Calculated properties

MoO2Br2 (molybdenum dibromide dioxide) in Fmm2, #42; optB86b-vdW; net magnetization: 0.0 μB/atom
Ba5Nb4O15 in P-3m1, #164; DFT-r2SCAN; static k value: 73; vs measured: static permittivity = 40 (ceramic, at 16 GHz)
B2 InPd; DFT-r2SCAN; calculated density: 10.53 g/cc; energy relative to competing phases: 6 meV per atom; E_coh: 3.82 eV/atom; total DOS at the Fermi energy: 0.31 per eV per atom
ThCl3 (thorium trichloride) in P63/m, #176, non-spin-polarized; r²SCAN+rVV10; formation enthalpy: -2.4 eV/atom
tetragonal copper(I) sulfide; r²SCAN, at 300 K with vibrations; vibrationally corrected r²SCAN volume at 300 K: 14.84 Å³/atom; vs measured: volume = 15.02 Å³/atom (diffraction)
ScPtBe in Cmcm; DFT-r2SCAN; net magnetization: 0.0 μB/atom
CCa2F2N2 in P21/m, #11; HSE06, of the electrons alone, at long wavelengths; birefringence Δn: 0.259; index of refraction: 1.620
MoS2Se2Ta in P-6m2, #187; r²SCAN, from the optical spectrum; plasma frequency of the Drude term: 2.19 eV